Simulation summary

mTASK run on Cu5Sb (C2/m, No. 12) finished: density of states within about 0.2 eV of the Fermi level = 0.228 states/eV per atom
PET-OMat-S (machine-learned potential) run on Mg2ZrIn (P4/mmm) finished: energy of formation = -0.21 eV per atom
PET-OMAD-S (machine-learned potential) run on zinc-blende GaN (F-43m), at 12 GPa finished: volume = 10.7 Å³ per atom [lab value: GaN (P63mc) at ambient pressure: volume 11.52 Å³/atom (diffraction)]
MACE-MPA-0 (machine-learned potential) run on SnGe2SiO8 (P2/m, No. 10) finished: shear modulus (Hill average) = 124.4 GPa, Young's modulus (Hill average) = 312.1 GPa, Poisson's ratio (Hill average) = 0.255, longitudinal speed of sound in a polycrystal = 8.059 km/s, transverse speed of sound in a polycrystal = 4.623 km/s, elastic Debye temperature = 710.0 K
DFT (LDA) run on GaAl3P2Bi2 (R3m, No. 160) finished: energy of formation = -0.08 eV per atom
TASK run on Al3P2Sb (Imm2, No. 44) finished: calculated smallest direct gap = 1.488 eV
M06-SX run on SiP (R3m), +3% uniaxial strain along [1-100] finished: calculated band gap = 0.47 eV [lab value: unstrained SiP (Cmc21): band gap 1.71 eV]
DFT-HSE06 run on K2BaMo2O8 (R-3m, No. 166), -2% strain applied along the [1-100] axis finished: calculated smallest direct gap = 6.128 eV
TM run on TiNb2Au9 (P-3m1, No. 164) (remark: doubtful: a missing or small moment may come from starting with too little spin, or none) finished: density of states within about 0.4 eV of the Fermi level = 1.693 states/eV per atom, largest spin moment on one atom = 0.002 μB
mBEEF run on Nb2Ir3 (Immm, No. 71) finished: density of states within about 0.2 eV of the Fermi level = 0.815 states/eV per atom
DFT-PBEsol run on InLaYAl (F-43m) (remark: without LO-TO splitting) finished: top optical phonon = 209 cm⁻¹
GFN1-xTB (tight binding) run on Al2PAs (Pmn21) (remark: without LO-TO splitting) finished: top optical phonon = 406 cm⁻¹
DFT-r2SCAN run on TaCu2In (Fm-3m, No. 225), +1% equibiaxial strain in (110) finished: volume = 15.4 Å³ per atom
PET-OMat-S (machine-learned potential) run on CdPbSnSe2Te (Imm2) (remark: doubtful: the cell and its end members may not have kept one structure) finished: energy of mixing from Pb2SnSe2Te and Cd2SnSe2Te in the Immm structure = 4.198 meV/atom
SevenNet-l3i5 (machine-learned potential) run on InAl3Bi4 (P3m1, No. 156) finished: lowest optical phonon at the zone centre (negative if imaginary) = 21.04 cm⁻¹
HSE06+BSE run on CsNaSeF6 (P312, No. 149) finished: binding energy of the lowest direct exciton = 2.409 eV, energy of the lowest bright exciton = 3.452 eV, refractive index at 589 nm with excitons = 1.603
r2SCAN+SOC run on K2MnCl4Br2 (I4/mmm, No. 139) finished: net moment = 0.33 μB per atom
r2SCAN+D3(BJ) run on Bi2SeSTe (Cm) finished: highest zone-centre vibration of the computed cell = 225.0 cm⁻¹, energy of mixing from Bi2Se2Te and Bi2S2Te in the R-3m structure = 0.266 meV/atom
DFT-PBEsol run on Hf2ZrTi3Al6 (C2/m, No. 12) finished: bulk modulus = 117 GPa
HSE12 run on BaN2 (I4/mmm, No. 139) finished: volume = 18.3 Å³ per atom [lab value: BaN2 (C2/c): volume 18.39 Å³/atom (295 K, diffraction)]
SCAN run on Ba4SeTe3 (Cmmm, No. 65) (remark: doubtful: it includes the strain energy of another functional's geometry) finished: energy of formation = -2.09 eV per atom
RS-DDH run on NaSrSCl (R3m, No. 160) finished: calculated smallest direct gap = 5.245 eV
DFT-r2SCAN run on LaSn2 (P-3m1, No. 164) finished: resistivity times mean free path, ρλ (in the basal plane) = 12.16 10⁻¹⁶ Ω m², resistivity times mean free path, ρλ (along c) = 21.55 10⁻¹⁶ Ω m²
DFT-PBEsol run on ScRh2Si2 (I4/mmm) finished: lowest optical phonon at the zone centre (negative if imaginary) = 144.2 cm⁻¹, resistivity from phonons at 300 K (in the basal plane) = 23.97 μΩ cm, resistivity from phonons at 300 K (along c) = 10.80 μΩ cm, electron-phonon coupling constant λ = 0.277, electrons' mean free path at 300 K = 9.357 nm
PBEsol+U run on BaSrCu2S2F2 (P4mm, No. 99), under +2.4% shear between [110] and [001] finished: calculated band gap = 2.14 eV
r2SCAN+D3(BJ) run on Rb2CaMgBi2 (P-4m2, No. 115) finished: lowest optical phonon at the zone centre (negative if imaginary) = 52.59 cm⁻¹
PET-OMAD-S (machine-learned potential) run on CaZn2Al (R-3m, No. 166) (remark: without LO-TO splitting) finished: top optical phonon = 306 cm⁻¹
DFT-r2SCAN run on Ir3InAl2 (P4/mmm) finished: resistivity at 300 K = 5.3 μΩ cm
PET-MAD-S 1.6 (machine-learned potential) run on TiZn2Ge (C2/m, No. 12) finished: volume = 14.7 Å³ per atom
DFT-r2SCAN run on YAgSe2 (C2/m), -1% biaxial strain in the (010) plane finished: lowest optical phonon at the zone centre (negative if imaginary) = 48.66 cm⁻¹, mean electronic relative permittivity = 7.047, long-wavelength refractive index (mean over directions) = 2.655
DFT-HSE06 run on KGaSe2 (I-42d, No. 122) finished: calculated smallest direct gap = 2.787 eV, hole mass (harmonic mean over directions) = 0.627 m_e
DFT-PBEsol run on NbMoN (P4/nmm, No. 129), +2% equibiaxial strain in (001) finished: volume = 12.5 Å³ per atom